Benchmark for BaSi2 (Pnma)

Band gap. Calculations give 0.87 eV with r²SCAN, 1.16 eV with HSE06@PBE, 0.69 eV with optB88-vdW, 0.62 eV with LDA and 0.63 eV with GGA-PBEsol. Experiment gives 1.3 eV (orthorhombic BaSi2 type, 300 K, indirect) and 1.24 eV (diffuse reflectance).

Density. Calculations give 3.82 g/cm³ with GGA-PBEsol. Measurements give 3.68 g/cm³ (orthorhombic BaSi2 type) and 3.54 g/cm³ (orthorhombic BaSi2 type).

Formation energy. Calculations give -0.455 eV/atom with r²SCAN, -0.354 eV/atom with PET-OMat-S+D3(BJ) (machine-learned potential), -0.47 eV/atom with PET-MAD-S 1.6 (machine-learned potential), -0.346 eV/atom with rev-vdW-DF2, -0.381 eV/atom with GGA-PBEsol and -0.349 eV/atom with PET-OMat-S (machine-learned potential). Measurements give -36.6 kcal/mol, or -0.529 eV/atom (formation enthalpy, 298 K) and -140 kJ/mol, or -0.484 eV/atom (formation enthalpy, powder, Knudsen effusion vapour pressures).

Volume. Calculations give 28.04 Å³/atom with GGA-PBEsol and 29.38 Å³/atom with PET-MAD-S 1.6 (machine-learned potential). Measurements give 29.03 Å³/atom (diffraction).